Simulation summary

HoPO4 (space group I41/amd) | r²SCANh | ΔHf -3.36 eV/atom; vs measured: formation enthalpy -1972 kJ/mol (powder, 298.15 K, oxide-melt solution calorimetry)
Ag2GeS3 (space group Cmc21) | vdW-DF-cx | unit-cell parameter a 11.599 Å | cell parameter along the b axis 6.985 Å | lattice constant c 6.463 Å; vs measured: a = 11.791, b = 7.079, c = 6.344 Å (diffraction, on the paper's own axes)
chalcopyrite-type ZnGeP2 | DFT (PBEsol) | ΔHf -0.21 eV/atom; vs measured: formation enthalpy -96.7 kJ/mol
Cr23C6 (space group Fm-3m) | SCAN | net spin moment 0.06 μB/atom
cubic TiCaO3 | DFT (LDA) | calculated electronic band gap 1.88 eV; vs measured: TiCaO3 (Pnma): band gap 3.4 eV (ceramic, approximate)
β-GaS | DFT (r2SCAN) | orientation-averaged shear modulus G 17.2 GPa | isotropic modulus of elasticity E 42.2 GPa | aggregate Poisson's ratio 0.225 | elastic stiffness c11 117 GPa | elastic stiffness c12 29.4 GPa | elastic stiffness c13 4.9 GPa; vs measured: C11 122 GPa (Brillouin scattering by Polian et al.), C12 33 GPa (295 K, ultrasound), C13 15 GPa (β, single crystal, Brillouin scattering)
zinc-blende ZnTe | rVV10 | ΔHf -0.43 eV/atom; vs measured: formation enthalpy -119.2 kJ/mol, or -0.6177 eV/atom (zincblende, 298 K)
β-FeB (space group Pnma) | RPBE | elastic stiffness c33 472 GPa | elastic stiffness c44 198 GPa | elastic stiffness c66 184 GPa
monoclinic VAg3O4 | PBE+D3 | calculated smallest direct band-gap energy Eg,dir 1.16 eV
YB6 (space group Pm-3m) | BLYP | incompressibility 165 GPa; vs measured: bulk modulus 165.9 GPa (cubic CaB6-type, 300 K, synchrotron X-ray diffraction in diamond anvil cell)
ZrSnS3 (space group Pnma) | DFT (PBEsol) (remark: without LO-TO splitting) | maximum zone-center phonon frequency (no LO-TO splitting) 331 cm-1; vs measured: highest zone-centre phonon 331.5 cm⁻¹ (single crystal, 5 K, Raman)
NaSb (space group P21/c) | DFT (r2SCAN) | calculated electronic band gap 0.70 eV; vs measured: band gap 0.82 eV
delta-PbCsI3 (space group Pnma) | DFT (r2SCAN) | unit-cell parameter a 10.669 Å | cell parameter along the b axis 4.847 Å | lattice constant c 18.017 Å; vs measured: a = 10.45, b = 4.796, c = 17.76 Å (295 K, diffraction, on the paper's own axes)
Ru2Ge3 (space group P-4c2), on the r2SCAN structure | LAK | calculated smallest direct band-gap energy Eg,dir 0.48 eV; vs measured: band gap 0.34 eV (high-temperature, thermal gap)
hexagonal MgB2 | revTPSS | elastic stiffness c33 266 GPa | elastic stiffness c44 78.3 GPa | elastic stiffness c66 187 GPa
Bi2Hg3S2Cl8 (space group C2/m) | r²SCAN+D4 | average volume per atom 26.8 Å^3/atom; vs measured: volume 26.40 Å³/atom (293 K, diffraction)
W10O29 (space group P2/m) | HSE06+D3 | spin contribution to the W magnetic moment 0.00 μB
D022 Al3Ti | MACE-MPA-0 (a learned potential that was trained on PBE), at its own relaxed structure and not DFT's | average volume per atom 15.6 Å^3/atom
Au3Hf (space group Pmmn) | DFT (LDA) | unit-cell parameter a 4.747 Å | cell parameter along the b axis 5.955 Å | lattice constant c 4.846 Å
Zn2SiO4 (space group R-3) | HSE06+D3 | calculated smallest direct band-gap energy Eg,dir 4.88 eV; vs measured: band gap 5.4 eV (willemite)
PbAlO(BO3) (space group Pnma) | rVV10 | orientation-averaged shear modulus G 48.6 GPa | isotropic modulus of elasticity E 123 GPa | aggregate Poisson's ratio 0.263 | elastic stiffness c11 90.0 GPa | elastic stiffness c12 36.4 GPa | elastic stiffness c13 89.0 GPa
GGG (Ga5Gd3O12) | vdW-DF2 | spin contribution to the Gd magnetic moment 6.84 μB
RbCoF3 (space group Pm-3m) | rev-vdW-DF2 | calculated electronic band gap 0.53 eV
rock-salt SrSe | revPBE | static dielectric constant ε0 12.5; vs measured: static permittivity 8.5
NiAs-type PtSn (space group P63/mmc) | DFT (LDA) | unit-cell parameter a 4.092 Å | lattice constant c 5.405 Å; vs measured: a = 4.11 Å (NiAs type)
CuAl2-type NiZr2 | DFT (r2SCAN) | cohesive energy per atom 5.65 eV/atom
rhombohedral Bi2Se3 | SCAN | incompressibility 27 GPa; vs measured: bulk modulus 32.9 GPa (powder, equation-of-state fit)
K2SiO3 (space group P21/c) | DFT (PBE) (remark: it relaxed far from the starting structure) | unit-cell parameter a 6.317 Å | cell parameter along the b axis 13.344 Å | lattice constant c 15.930 Å | unit cell parameter beta 108.17 degrees
MgCaSi (space group Pnma) | DFT (r2SCAN) | cohesive energy per atom 3.33 eV/atom
Ti3GeC2 MAX phase | DFT (PBE) | orientation-averaged shear modulus G 129 GPa | isotropic modulus of elasticity E 310 GPa | aggregate Poisson's ratio 0.205 | elastic stiffness c11 354 GPa | elastic stiffness c12 92.1 GPa | elastic stiffness c13 91.0 GPa; vs measured: shear modulus 142 GPa, Young's modulus 347 GPa (polycrystal, 298 K, resonant ultrasound spectroscopy), Poisson's ratio 0.19 (300 K, ultrasonic pulse echo)
spinel WNa2O4 | DFT (PBEsol) | average volume per atom 13.6 Å^3/atom; vs measured: volume 13.59 Å³/atom (298 K, diffraction)
half-Heusler SnNiTi (space group F-43m) | LAK | unit-cell parameter a 5.996 Å; vs measured: a = 5.939 Å (powder XRD)